Calculated properties

We ran HSE06 on hexagonal nickel nitride (ε_biax = +2% in the (10-10) plane) and found that its mean density of states in a window of roughly ±0.2 eV centred on EF is 0.350 states/eV per atom, its strain energy per atom is 7.254 meV per atom and its average in-plane stress (tensile positive) is 5.929 GPa.
When SnCd₂STe₂ (space group P-3m1, #164) (using the SnGe₂STe₂ cell parameters) is calculated with r2SCAN, the mean density of states in a window of roughly ±0.2 eV centred on EF is 0.146 states/eV per atom.
We ran rVV10 on IrCu3 (space group C2/m) and found that its mean density of states in a window of roughly ±0.2 eV centred on EF is 0.684 states/eV per atom and its average band velocity magnitude at EF is 3.750 10⁵ m/s.
When Si₂C₃ (space group Imma, #74) (ε_biax = +0.8% in the (010) plane) is calculated with rVV10 (remark: doubtful: the k-mesh, or the interpolation on it, may be too coarse), the mean density of states in a window of roughly ±0.2 eV centred on EF is 0.231 states/eV per atom.
We ran MS0 on Ag₆Sn (space group R-3m, #166) and found that its mean density of states in a window of roughly ±0.2 eV centred on EF is 0.262 states/eV per atom.
We ran GAM on La₅PSb₄ (space group I4/mmm, #139) (ε_biax = +2.4% in the (001) plane) and found that its mean density of states in a window of roughly ±0.2 eV centred on EF is 0.110 states/eV per atom, its strain energy per atom is 9.545 meV per atom and its average in-plane stress (tensile positive) is 2.253 GPa.
In the lab, Co0.25Pt0.75 (alloy, disordered fcc, Fm-3m) shows a magnetic anisotropy constant of 0.25 MJ/m³ (perpendicular anisotropy energy, (111)-textured 200 Å-class film grown at 200 °C on Pt underlayer). In the lab, unstrained CoPt3 (Pm-3m) shows an ordered moment of 1.64 μB (for Co, polarized neutron diffraction). We ran PBEsol on L12-ordered CoPt₃ ([001] axis strained uniaxially by -1%) and found that its mean density of states in a window of roughly ±0.2 eV centred on EF is 1.365 states/eV per atom, its average band velocity magnitude at EF is 3.374 10⁵ m/s, its near-EF spin polarization is -39.81 %, its maximum site-projected spin moment is 1.899 μB, its magnetocrystalline anisotropy per atom (positive favours an easy axis over an easy plane) is -0.067 meV per atom and its magnetocrystalline anisotropy energy density (positive for an easy axis) is -0.763 MJ/m³.
We ran PBEsol on MoZn (space group I4/mmm, #139) (ε_biax = +2% in the (100) plane) and found that its mean density of states in a window of roughly ±0.2 eV centred on EF is 0.387 states/eV per atom, its strain energy per atom is 11.15 meV per atom and its average in-plane stress (tensile positive) is 5.879 GPa.
We ran MS-PBEl on TiPtAl₂ (space group P4/mmm, #123) (using the TiNiAl₂ cell parameters) and found that its mean density of states in a window of roughly ±0.2 eV centred on EF is 0.319 states/eV per atom and its average band velocity magnitude at EF is 4.691 10⁵ m/s.
When ZrRuMnAl (space group F-43m) is calculated with TM, the mean density of states in a window of roughly ±0.2 eV centred on EF is 1.101 states/eV per atom, the average band velocity magnitude at EF is 1.593 10⁵ m/s, the near-EF spin polarization is -94.29 % and the maximum site-projected spin moment is 2.086 μB.
When GeSi7 (space group R-3m) (+0.8% biaxial strain in the (0001) plane) is calculated with r2SCAN, the mean density of states in a window of roughly ±0.2 eV centred on EF is 0.418 states/eV per atom, the strain energy per atom is 1.427 meV per atom and the average in-plane stress (tensile positive) is 1.363 GPa.
When Ta5Co4Mo (space group P4/mmm) is calculated with HSE06, the mean density of states in a window of roughly ±0.2 eV centred on EF is 0.735 states/eV per atom.
We ran PBEsol on Nb3Pb2 (space group P4/mbm) and found that its mean density of states in a window of roughly ±0.2 eV centred on EF is 0.765 states/eV per atom.
When Ni₄Rh (space group I4/m, #87) is calculated with optPBE-vdW, the mean density of states in a window of roughly ±0.2 eV centred on EF is 1.442 states/eV per atom, the near-EF spin polarization is -58.77 % and the maximum site-projected spin moment is 0.759 μB.
We ran PBEsol+SOC on Nb₄CrMoB₄ (space group P4/m, #83) (using the Nb₄CrFeB₄ cell parameters) and found that its mean density of states in a window of roughly ±0.2 eV centred on EF is 0.323 states/eV per atom.
We ran r2SCAN on Au₅NiAs (space group P4/mmm, #123) and found that its mean density of states in a window of roughly ±0.2 eV centred on EF is 0.547 states/eV per atom, its elastic constant C11 is 148.5 GPa, its elastic constant C12 is 113.4 GPa, its elastic constant C13 is 118.4 GPa and its elastic constant C33 is 145.2 GPa.
We ran AM05 on TiNbBi (space group P4/nmm, #129) and found that its mean density of states in a window of roughly ±0.2 eV centred on EF is 0.586 states/eV per atom.
When CuPtI₆ (space group C2/m, #12) is calculated with LDA (remark: doubtful: the average over energy may be far from the value at the Fermi level itself, and can even change the other way), the mean density of states in a window of roughly ±0.2 eV centred on EF is 0.685 states/eV per atom.
When WCo3 (space group P-6m2) is calculated with WC, the mean density of states in a window of roughly ±0.2 eV centred on EF is 1.161 states/eV per atom, the average band velocity magnitude at EF is 2.746 10⁵ m/s, the near-EF spin polarization is -19.91 % and the maximum site-projected spin moment is 1.663 μB.
We ran r2SCAN on La4GeSi3 (space group Pmm2) (+0.75% biaxial strain in the (001) plane) and found that its mean density of states in a window of roughly ±0.2 eV centred on EF is 0.861 states/eV per atom, its strain energy per atom is 1.261 meV per atom and its average in-plane stress (tensile positive) is 1.027 GPa.
We ran r2SCAN on FeCo₃Si₂ (space group C2/m, #12) (at 5 GPa) and found that its mean density of states in a window of roughly ±0.2 eV centred on EF is 0.662 states/eV per atom, its near-EF spin polarization is -52.28 % and its maximum site-projected spin moment is 2.869 μB.
When Mg4PdAg2 (space group R-3m) is calculated with PBEsol, the mean density of states in a window of roughly ±0.2 eV centred on EF is 0.355 states/eV per atom.
We ran r2SCAN on Ag₂CuAlSe₄ (space group I-4, #82) ([001] axis strained uniaxially by +1.2%) and found that its mean density of states in a window of roughly ±0.2 eV centred on EF is 0.762 states/eV per atom, its strain energy per atom is 0.178 meV per atom and its uniaxial stress σ (positive in tension) is 0.265 GPa.
When MAX-phase Ta₂GaC (at 8 GPa) is calculated with SG4, the mean density of states in a window of roughly ±0.2 eV centred on EF is 0.352 states/eV per atom.
When tetragonal molybdenum dioxide is calculated with r2SCAN, the mean density of states in a window of roughly ±0.2 eV centred on EF is 0.205 states/eV per atom, the near-EF spin polarization is 100 % and the maximum site-projected spin moment is 1.364 μB.
We ran r2SCAN on Nb₂W₂CN₂ (space group Imm2, #44) (using the Nb₂Cr₂CN₂ cell parameters) and found that its mean density of states in a window of roughly ±0.2 eV centred on EF is 0.317 states/eV per atom.
We ran LAK on W₈Al (space group Immm, #71) and found that its mean density of states in a window of roughly ±0.2 eV centred on EF is 0.526 states/eV per atom.
When ScTa₂Ga₄ (space group I4/mmm, #139) (using the ScV₂Ga₄ cell parameters) is calculated with PBEsol, the mean density of states in a window of roughly ±0.2 eV centred on EF is 0.386 states/eV per atom, the G_VRH is 113.4 GPa, the aggregate Young's modulus Y (VRH) is 289.8 GPa, the elastic constant C11 is 320.4 GPa, the elastic constant C12 is 183.0 GPa and the elastic constant C13 is 140.4 GPa.
When PtNO₂F₆ (space group Cmmm, #65) ([010] axis strained uniaxially by +1.6%) is calculated with rev-vdW-DF2, the mean density of states in a window of roughly ±0.2 eV centred on EF is 0.710 states/eV per atom, the near-EF spin polarization is -71.44 %, the maximum site-projected spin moment is 0.455 μB, the strain energy per atom is 0.115 meV per atom and the uniaxial stress σ (positive in tension) is 0.548 GPa.
When Pt₂Se₃ (space group R-3m, #166) is calculated with r2SCAN, the mean density of states in a window of roughly ±0.2 eV centred on EF is 0.485 states/eV per atom.
When Mn4FePt3 (space group Pmmm) is calculated with r2SCAN, the mean density of states in a window of roughly ±0.2 eV centred on EF is 0.320 states/eV per atom, the near-EF spin polarization is -2.28 % and the maximum site-projected spin moment is 3.949 μB.
We ran PBEsol on Hf₄Co₂NiPt (space group Pm, #6) (at 20 GPa) and found that its mean density of states in a window of roughly ±0.2 eV centred on EF is 0.626 states/eV per atom.